First-principles data

When ordered Rb$_{0.5}$Li$_{0.5}$Br [No. 129] is calculated with PBEsol, the direction-averaged optical dielectric constant is 2.895, the isotropically averaged refractive index n(λ → ∞) is 1.702 and the refractive index difference n$_e$ − n$_o$ is -0.030. We ran r2SCAN on Mg5CdPt4Au2 [I4/mmm] (at 10 GPa) and found that its lowest zone-center optical phonon frequency (negative if imaginary) is 71.45 1/cm. We ran PBEsol on ScZr2Al6 [P6/mmm] and found that its formation energy is -0.47 eV/atom. We ran DD-r2SCANH on skippenite (Bi$_2$Se$_2$Te) (+1.5% biaxial strain in the (0001) plane, other dimensions held) and found that its calculated E$_g$ is 1.20 eV. In the lab, unstrained Bi2Se2Te (alloy, R-3m) shows a band gap of 0.25 eV (ARPES at 10-80 K).